Simulation summary

We ran GLLB-SC on TiGeSi2N4O2 in P1, No. 1 (+2% uniaxial strain along [010]) (remark: doubtful) and found that its mean electron effective mass is 1.63 electron masses.
We ran EAM (force field) on PtAg2Cu3 in P4mm (remark: doubtful: it relaxed to a cell whose proportions differ from the given one's by over 8%) and found that its lowest optical phonon at the zone centre (negative if imaginary) is 57.72 cm⁻¹.
We ran GGA-PBE on Al3P2As in P3m1, No. 156 and found that its computed smallest direct gap is 1.776 eV.
When spinel mercury thiochromite is calculated with GGA-PBEsol, the volume is 19 Å³ per atom.
Experimentally, unstrained TiSe2 (P-3m1) has a volume of 21.80 Å³/atom (diffraction). When 1T-titanium(IV) selenide (-2.4% biaxial strain in the (0001) plane) is calculated with r2SCAN+rVV10, the volume is 21 Å³ per atom.
We ran GGA-PBE on an atomically thin sheet of TiSnS2Se2 and found that its density of states within about 0.2 eV of the Fermi level is 0.208 states/eV per atom.
We ran GGA-PBEsol on an atomically thin sheet of InGaS2 (on the lattice of InGaSe2) (remark: doubtful) and found that its electron affinity is 4.8 eV.
When unstrained WP2 (Cmc21) is measured, the band gap is 0 eV (a metal, no gap). When WP2 (tungsten diphosphide) in I4/mmm, No. 139 (on the lattice of WAs2) is calculated with LDA+SOC, the computed band gap is 0.0 eV.